DFT results

cubic Ag₃VSe₄ (space group P-43m) by GGA-PBEsol → V/N 27.5 Å3/atom
ZrTi4C5 (space group I4/m) by PET-OMAD-S (machine-learned potential) → elastic constant C44 124.6 GPa, VRH Poisson's ratio 0.226, longitudinal acoustic velocity (polycrystalline average) 8.814 km/s, polycrystalline transverse sound velocity 5.247 km/s, Debye temperature ΘD from the average sound velocity 789.4 K
rhombohedral Sn₃N₄ (space group R-3m) by WC → V/N 13.3 Å3/atom
tetragonal RhCu (space group I4₁/amd) by HSE → theoretical band gap 0.00 eV
orthorhombic Ba₂Au₃Si (space group Pmm2) by rMS-RPBEl → V/N 28.2 Å3/atom
HfTiZnIn (space group P4mm) by r²SCAN → ab-plane electron-phonon resistivity at room temperature 38.33 micro-ohm cm, phonon-limited resistivity along the c axis at room temperature 112.8 micro-ohm cm, electron-phonon coupling constant λ 0.638, average distance an electron travels between collisions at room temperature 3.230 nm
monoclinic ordered LaTa₀.₅Nb₀.₅Se₄ (space group C2), constrained to the Lu₂TaNbSe₈ lattice by GGA-PBEsol (remark: without LO-TO splitting) → highest phonon wavenumber at q = 0 (without LO–TO splitting) 291 cm^-1
orthorhombic Hf₂BC (space group Amm2) by N12 → DOS within ~0.2 eV of EF 0.318 states/eV per atom, mean magnitude of the group velocity on the Fermi surface 5.114 10⁵ m/s
rhombohedral In₃Ga₂N₄As (space group R3m), +1.5% axial strain in the [0001] direction by optB88-vdW → theoretical band gap 0.00 eV
orthorhombic La₆InSn₃ (space group Pmm2) by r²SCAN (remark: doubtful: it relaxed to a cell whose proportions differ from the given one's by over 8%) → DOS within ~0.2 eV of EF 0.940 states/eV per atom
WRuN (space group C2/m) by GGA-PBEsol → V/N 11.3 Å3/atom
orthorhombic ordered InP₀.₂₅Sb₀.₇₅ (space group Amm2), constrained to the Ga₄PSb₃ lattice by TPSS (remark: doubtful: the gap is so narrow that the bands may be crossed or inverted) → theoretical minimum direct band gap 0.144 eV
monoclinic In₅P₂N₂Sb (space group Cm) by BLYP → DOS within ~0.4 eV of EF 0.117 states/eV per atom
tetragonal RbZn₄P₂As (space group P4/mmm) by HSE → lowest zone-center optical phonon frequency (negative if imaginary) 45.48 cm^-1
trigonal SrCa₂As₂ (space group P-3m1), (0001) in-plane biaxial strain of +2.4% by PET-OMat-S (machine-learned potential) → energy relative to the unstrained structure 7.058 meV/atom, average in-plane stress (σxx + σyy)/2 (tensile > 0) 1.455 GPa
rhombohedral ordered In₀.₈Ga₀.₂P₀.₆Sb₀.₄ (space group R3m) by HISS → V/N 27.6 Å3/atom
Al4PAs2Sb (space group R3m) by DFT-LDA → reciprocal of the direction-averaged inverse hole effective mass 0.266 m_0
monoclinic BiSbSeTe₂ (space group C2/m) by HSE06+D3(BJ) → E_form -0.26 eV per atom
tetragonal BaAg₂SiS₄ (space group I-42m) by r²SCAN → V/N 23.1 Å3/atom
monoclinic MgBe₂SeS₂ (space group Cc) by PBE0-1/3+SOC → theoretical band gap 4.96 eV
Nb3RuCN2 (space group Immm) by MACE-MPA-0 (machine-learned potential) → E_form -0.62 eV per atom
monoclinic Mg₃Pd₆Ag₂Au (space group C2/m), (001) in-plane biaxial strain of +0.8% by GGA-PBEsol → DOS within ~0.4 eV of EF 0.422 states/eV per atom, energy relative to the unstrained structure 1.542 meV/atom, average in-plane stress (σxx + σyy)/2 (tensile > 0) 2.005 GPa
orthorhombic ZrTiIr (space group Imma) by r²SCAN → electron-phonon coupling constant λ 0.362, average distance an electron travels between collisions at room temperature 4.226 nm
monoclinic ordered Ba₁.₅Sr₀.₅CdSb₂ (space group Cm) by r²SCAN → V/N 37.3 Å3/atom
hexagonal Ti (space group P6/mmm), +0.75% axial strain in the [0001] direction by DFT-LDA → V/N 16.0 Å3/atom [lab value: unstrained Ti (P63/mmc): volume 17.66 Å³/atom (diffraction)]
rhombohedral Ti₆GaO (space group R-3) by r²SCAN → ab-plane electron-phonon resistivity at room temperature 116.5 micro-ohm cm, phonon-limited resistivity along the c axis at room temperature 66.99 micro-ohm cm, electron-phonon coupling constant λ 0.448, average distance an electron travels between collisions at room temperature 2.237 nm
orthorhombic V₃MoW (space group Cmcm) by r²SCAN → DOS within ~0.4 eV of EF 1.034 states/eV per atom, highest Gamma-point phonon wavenumber of the calculated cell 298.9 cm^-1, formation energy referenced to the I4/mmm phases of V₃W₂ and V₃Mo₂ 2.743 meV/atom
Lu2CrAuC (space group P4/mmm), at 4 GPa by HSE → magnetic moment per atom 0.53 Bohr magnetons per atom
tetragonal TiRhCu₂ (space group P4/mmm) by DFT-LDA → E_form -0.30 eV per atom
Na2HfTeO6 (space group R-3) by r²SCAN → lowest zone-center optical phonon frequency (negative if imaginary) 81.13 cm^-1
monoclinic ZrPtS₂Se₂ (space group Pm) by optB88-vdW → V/N 22.3 Å3/atom
tetragonal LaAuZnAl₂ (space group I-4m2) by PET-MAD-S 1.6 (machine-learned potential) → bulk modulus 87 GPa